Calculated properties

TaNbN2 in Pmm2 (Pmm2 order with 25% unlike pairs) was studied in DFT-r2SCAN, where its V/N equals 11.4 A^3/atom.
Cs2KZrOF5 in I4mm was studied in DFT-r2SCAN, where its V/N equals 20.1 A^3/atom.
YTiZr6Cu4 in I4mm was studied in HSEsol, where its theoretical electronic band gap equals 0.00 eV.
CaCd in Pnma was studied in HISS, where its elastic-constant Debye temperature T_D equals 202.3 K.
NiSeBr in C2/m was studied in TPSSh, where its theoretical electronic band gap equals 0.64 eV.
Within r²SCAN-L, ZrRuCoGe in F-43m is found to have an electronic density of states near the Fermi level (within about 0.2 eV) of 0.378 states/eV per atom, an average band velocity magnitude at E_F of 3.353 10⁵ m/s, a spin polarization near E_F of 98.05 % and a largest atomic spin magnetic moment of 0.995 μB.
Experimentally, NiAl (Pm-3m) has a volume of 11.96 Å³/atom (diffraction). NiAl in R-3m was studied in PET-OMat-S (machine-learned potential), where its V/N equals 12.6 A^3/atom.
Zr3AlS in Cmcm was studied in DFT-r2SCAN, where its electronic density of states near the Fermi level (within about 0.2 eV) equals 0.669 states/eV per atom, its Voigt–Reuss–Hill shear modulus equals 57.23 GPa, its VRH-averaged elastic modulus E equals 148.6 GPa, its isotropic Poisson ratio (VRH) equals 0.298, its polycrystalline longitudinal sound velocity equals 6.029 km s⁻¹ and its polycrystalline transverse sound velocity equals 3.232 km s⁻¹.
Ba2Pd4AuBi3 in P-4m2 (using the Ba2Pd4AuSb3 cell parameters) was studied in DFT-HSE06, where its electronic density of states near the Fermi level (within about 0.2 eV) equals 0.376 states/eV per atom.
Within PET-OMat-S (machine-learned potential), CrCoPt6 in P4mm (under biaxial strain of +2% in the (001) plane) is found to have an elastic strain energy of 7.713 meV per atom and an average in-plane stress (tensile positive) of 4.074 GPa.
RbYIn2Br6 in R3 (-0.8% biaxial strain in the (10-10) plane) was studied in DFT-HSE06, where its unit cell dimension c equals 20.95 Å, its crystal density equals 3.598 g/cm³, its mean NN distance equals 2.951 Å, its min. In–1NN distance equals 3.246 Å and its first-shell In bond distance (max.) equals 3.491 Å.
FeTlO3 in R-3 (+2.25% shear strain between [1-100] and [11-20]) was studied in DFT-r2SCAN, where its theoretical electronic band gap equals 0.00 eV.
Within DFT-PBEsol, MgRuCuZn in Pmmm is found to have an electronic density of states near the Fermi level (within about 0.2 eV) of 0.436 states/eV per atom and an average band velocity magnitude at E_F of 4.285 10⁵ m/s.
BaMg2AgSi in I4mm was studied in DFT-PBEsol, where its V/N equals 24.4 A^3/atom.
Within DFT-r2SCAN, Ni7PtSn8 in P-3m1 (-0.75% [1-100] uniaxial strain) is found to have a unit-cell parameter a of 7.907 Å, a unit cell dimension c of 5.117 Å, a crystal density of 9.271 g/cm³, a mean NN distance of 2.570 Å, a min. Ni–1NN distance of 2.558 Å and a first-shell Ni bond distance (max.) of 2.664 Å.
Ba2Mg2Sb3 in C2/m (+0.5% uniaxial strain along [001]) was studied in DFT-HSE06, where its V/N equals 34.4 A^3/atom.
Within DFT-PBEsol, Sr2Pd4As3Bi in P-4m2 is found to have a V/N of 20.7 A^3/atom.
KSeO2F in P21/m was studied in DFT-r2SCAN (remark: doubtful), where its effective mass of electrons equals 1.06 mₑ.
Within DFT-HSE06, Hg3STe2 in Imm2 (on the lattice of Cd3STe2) is found to have a theoretical electronic band gap of 0.00 eV.
Within DFT-r2SCAN, SiSn in P-3m1 (+2% [11-20] uniaxial strain, lateral dimensions fixed) is found to have an elastic strain energy of 4.082 meV per atom and a stress along the uniaxial loading direction (positive for tension) of 2.379 GPa.
Within optPBE-vdW, Hf2VSe4Te2 in P3m1 is found to have an electronic density of states near the Fermi level (within about 0.2 eV) of 0.267 states/eV per atom, a spin polarization near E_F of 9.48 % and a largest atomic spin magnetic moment of 1.002 μB.
Within DFT-r2SCAN, TaTiCo2 in Pmmm (Pmmm atomic arrangement) is found to have an electronic density of states near the Fermi level (within about 0.4 eV) of 0.585 states/eV per atom, a spin polarization near E_F of 62.71 % and a largest atomic spin magnetic moment of 1.633 μB.
Ti4AgAl5 in P4/mmm was studied in sX-LDA, where its theoretical electronic band gap equals 0.00 eV.
In the lab, CdS (wurtzite, P63mc) shows a static permittivity of 8.7 (298 K, clamped). Within DFT-PBEsol, CdS (cadmium sulfide) in P63mc (remark: doubtful) is found to have an ε(0) of 9.7.
Al7P4Sb3 in R3 was studied in vdW-DF-C09 (remark: doubtful: it includes the strain energy of another functional's geometry), where its ΔE_f equals -0.37 eV per atom.
HfNbMn2 in P4/mmm was studied in SevenNet-0 (machine-learned potential) (remark: without LO-TO splitting), where its ω_max(Γ) equals 245 cm⁻¹.
MnCo4Pd4 in I4/mmm (using the MnCo4Ni4 cell parameters) was studied in DFT-r2SCAN, where its net magnetization equals 1.33 Bohr magnetons per atom.
In the lab, Sb2SSe2 (alloy, Pnma) shows a band gap of 1.25 eV (nanostructure, optical absorption). Within HSE06+D3(BJ), Sb2SSe2 in C2/m (at 0.5 GPa) is found to have a theoretical electronic band gap of 1.03 eV.
NaClF6 in R-3m was studied in DFT (LDA) (remark: doubtful), where its effective mass of electrons equals 1.33 mₑ.
Within DFT-r2SCAN, an ultrathin sheet of PbFBr is found to have an effective mass of electrons of 0.44 mₑ.
Within PET-MAD-S 1.6 (machine-learned potential), Ag2CuAlTe4 in I-4 (remark: without LO-TO splitting) is found to have an ω_max(Γ) of 294 cm⁻¹.
PtPdAgGa in P4mm was studied in DFT-HSE06, where its ΔE_f equals -0.56 eV per atom.